Simulation summary

HfPtSe2Te2 (P2/m), at 6 GPa | r2SCAN | atomic volume 23.2 Å³/atom
SnGe4Pb (P3m1) | PET-OMat-S (machine-learned potential) (remark: without LO-TO splitting) | highest phonon wavenumber at q = 0 (without LO–TO splitting) 239 cm^-1
HfZrGe2O8 (Pm) | MACE-MPA-0 (machine-learned potential) | atomic volume 11.7 Å³/atom
GeTiO4 (P-3m1), P-3m1 order with 25% unlike pairs | LDA+U (remark: doubtful: it includes the strain energy of another functional's geometry) | E − E(P-6m2 ordering) 36.82 meV atom⁻¹
Ga2SeS (P3m1), -1.5% biaxial strain in the (0001) plane | r2SCAN+rVV10 | directionally averaged hole effective mass (harmonic mean) 0.366 m₀
ordered Hf1.5Ti1.5N2 (R32) | PET-OMat-S (machine-learned potential) | formation energy per atom -1.46 eV/atom
Sn3Bi2 (Pn-3m), +1.5% uniaxial strain along [111] | PBE | strain energy 0.040 meV atom⁻¹ | uniaxial stress σ (positive in tension) -0.033 GPa
NaLiSbNbS6 (R3) | PBE0@PBE | calculated smallest valence-to-conduction band gap at the same k-point 2.027 eV
CaMnN2 (P63/mmc) | rSCAN | largest local spin magnetic moment μ_spin 3.040 Bohr magnetons
Si4Ge2As3P3, sheet | PBEsol (remark: doubtful) | E_vac − E_VBM 5.54 eV
ordered Cd0.2Zn0.8Se (R3m) | PBE | directionally averaged hole effective mass (harmonic mean) 0.302 m₀
LaBi2O4Br (P4/mmm) | SCAN (remark: doubtful: it includes the strain energy of another functional's geometry) | formation energy per atom -2.11 eV/atom
PbCdH4 (P4/mmm) | SCAN (remark: doubtful: it includes the strain energy of another functional's geometry) | formation energy per atom 0.49 eV/atom
ordered Ga1.5Al0.5O3 (Cm), at 7.5 GPa | HSE06@PBE | calculated band-gap energy 4.52 eV; vs measured: Ga1.5Al0.5O3 (alloy, monoclinic beta, C2/m): band gap 5.15 eV (film, XPS energy loss onset)
Ga2AlP3 (P63mc) | optB88-vdW | formation energy per atom -0.52 eV/atom
Ag6InSn (Pmm2) | PET-OMat-S (machine-learned potential) | formation energy per atom 0.04 eV/atom
Na4BiFe3O8 (R-3m) | PBE+U | atomic volume 12.2 Å³/atom
silica (SiO2) (C2) | r2SCAN | formation energy per atom -2.97 eV/atom; vs measured: SiO2 (phase not stated): formation enthalpy -911 kJ/mol (298 K, crystalline)
zinc-blende gallium arsenide (F-43m), +3% biaxial strain in the (001) plane, other dimensions held | r2SCAN | strain energy 19.70 meV atom⁻¹ | ⟨σ∥⟩ (tension positive) 4.290 GPa
LiRu3S6 (P-3m1) | PBE+D3(BJ) | ρ 5.288 g/cc | average nearest-neighbor distance 2.371 angstrom | lattice parameter a 3.450 angstrom | c lattice constant 15.31 angstrom | ⟨dNN⟩ (Ru site, 6-fold coordination) 2.366 angstrom
cadmium telluride (CdTe) (P6422), +2% uniaxial strain along [0001], other dimensions held | PBE | calculated band-gap energy 0.00 eV; vs measured: unstrained CdTe (F-43m): band gap 1.56 eV (0 K)
MnFe2 (C2/m) | revTPSS | net magnetic moment μ 0.00 Bohr magnetons per atom
In3Al4P3As4 (R3m), +1.6% biaxial strain in the (0001) plane | PBEsol | lattice parameter a 4.139 angstrom | c lattice constant 69.41 angstrom | ρ 4.088 g/cc | average nearest-neighbor distance 2.490 angstrom | distance from indium to the closest atom in its first coordination shell 2.536 angstrom | maximum first-shell bond length around indium 2.583 angstrom
Rb3K3Au2O2 (P-4m2) | AM05 | atomic volume 31.3 Å³/atom